According to r2SCAN, TiSi<sub>2</sub>C<sub>3</sub> in I-4m2, no. 119 (ε<sub>biax</sub> = -2% in the (001) plane) has a volume per atom of 11 Å^3/atom.

According to MACE-MPA-0 (machine-learned potential), Ba<sub>2</sub>YTi<sub>3</sub>O<sub>8</sub> in P4/mmm, no. 123 has a volume per atom of 13 Å^3/atom.

At the PBE level, NbSi<sub>2</sub>O<sub>6</sub> in C222, no. 21 shows a volume per atom of 17 Å^3/atom.

At the PBEsol level, Hf2Li in I4/mmm shows a volume per atom of 20 Å^3/atom.

At the LDA level, TiSi<sub>2</sub>O<sub>6</sub> in C222, no. 21 (ε<sub>biax</sub> = -1.2% in the (100) plane) shows a volume per atom of 15 Å^3/atom.

At the PBEsol level, Ti3C2Ge in P63/mmc shows a volume per atom of 12 Å^3/atom.

According to MACE-MPA-0 (machine-learned potential), CuBi in Fm-3m, no. 225 has a volume per atom of 22 Å^3/atom.

At the PET-OMat-S (machine-learned potential) level, LaNi<sub>3</sub> in R-3m, no. 166 shows a volume per atom of 15 Å^3/atom. Measurements on it find a volume of 15.56 Å³/atom (diffraction).

According to PET-MAD-S 1.6 (machine-learned potential), TiMo<sub>3</sub>N<sub>4</sub> in P-6m2, no. 187 (ε<sub>biax</sub> = +3% in the (11-20) plane) has a volume per atom of 10 Å^3/atom.

According to CHGNet 0.3.0 (machine-learned potential), NaFeO2 in R-3m (+0.8% uniaxial strain along [0001]) has a volume per atom of 11 Å^3/atom. As measured, unstrained NaFeO2 (Pna21) has a volume of 13.60 Å³/atom (diffraction).

According to WC, CaHCl in P63/mmc has a volume per atom of 17 Å^3/atom. As measured, CaHCl (P4/nmm) has a volume of 16.96 Å³/atom (diffraction).

At the LDA level, BeCdNCl in P3m1, no. 156 (under an applied pressure of 10 GPa) shows a volume per atom of 14 Å^3/atom.

According to LDA, La<sub>2</sub>O<sub>3</sub> in P-3m1, no. 164 (ε<sub>biax</sub> = -1.2% in the (10-10) plane) has a volume per atom of 15 Å^3/atom. Experimentally, unstrained La2O3 (Ia-3) has a volume of 18.62 Å³/atom (diffraction).

According to r2SCAN, LiF in Fm-3m (at 20 GPa) has a volume per atom of 7 Å^3/atom. Measurements on LiF (Fm-3m) at ambient pressure find a volume of 8.17 Å³/atom (diffraction).

At the PBEsol level, VFe3N in P4/mmm (-1.5% biaxial strain in the (110) plane) (remark: doubtful) shows a volume per atom of 10 Å^3/atom.

At the r2SCAN level, V3CB2 in Amm2 shows a volume per atom of 10 Å^3/atom.